r²SCAN predicts that tetragonal LaSiGeTaO8 [I-4m2, no. 119] has a volume of 12.2 A^3/atom. MACE-MPA-0 (machine-learned potential) gives orthorhombic ScIn2N3 [Cmc21, no. 36] a Debye temperature (elastic) of 381.1 K. HSE06@PBE gives a (110) thin film of AlN (aluminium nitride) (ca. 11 Å thick, outermost aluminum exchanged for boron) an EA of 4.80 eV. PBEsol predicts that monoclinic MgC4H4O4 [C2, no. 5] has a lattice parameter a of 7.825 angstrom, a unit-cell edge length b of 6.094 angstrom and a unit cell dimension c of 6.336 angstrom. HSE06@PBE predicts that a two-dimensional structure of WSeS (tungsten sulfide selenide) (remark: doubtful) has an EA of 3.29 eV. LDA gives Sn2SeS [P4/mmm] (remark: doubtful: the cell and its end members may not have kept one structure) a ΔE_mix vs. Fm-3m SnSe and Fm-3m SnS of 13.73 meV atom⁻¹. LAK predicts that the (010) surface of RuNiSi2 [Pmn21] (10.9 Å film) has an electron work function of 4.59 eV. PBEsol gives tetragonal AgRbCsSbI6 [P4mm, no. 99] a volume of 41.8 A^3/atom. MACE-MPA-0+D3(BJ) (machine-learned potential) predicts that a substitutional Sb impurity at the Se site (site 1 of 2) in trigonal Al4TeSe2S [P3m1, no. 156] (1-in-8 replacement) has a substitution energy E_sub of 1.79 eV. HSE06@PBE gives a tetragonal Rb2ClI(110) slab [P4/mmm, no. 123] (d_slab = 11.7 Å) an EA of 1.43 eV. PBEsol predicts that tetragonal WS2O [P4/mmm, no. 123] has a volume of 20.6 A^3/atom. HSE06 gives a hexagonal SnNaSb(10-10) slab [P63mc, no. 186] (d_slab = 3.7 Å) a VBM depth below vacuum of 4.92 eV. HSE06@PBE gives the (100) surface of InGa2N3 [Cmc21] (14.9 Å film) an EA of 4.57 eV. PBE0@PBE gives the (001) surface of GeSi2 [C2/m] (10.0 Å film, hydrogen-capped) an EA of 3.05 eV. r²SCAN predicts that the (010) surface of Ga3AsN2 [Cmc21] (8.9 Å film) has an avg. NN distance rNN of 1.982 angstrom, a distance between the top and bottom atomic planes of the slab of 7.677 angstrom and a min. internuclear distance of 1.816 angstrom. Experiment gives LiGaS2 (Pna21) a volume of 20.01 Å³/atom (diffraction). PBEsol predicts that trigonal LiGaS2 (lithium gallium disulfide) [P3m1, no. 156] has a volume of 20.0 A^3/atom.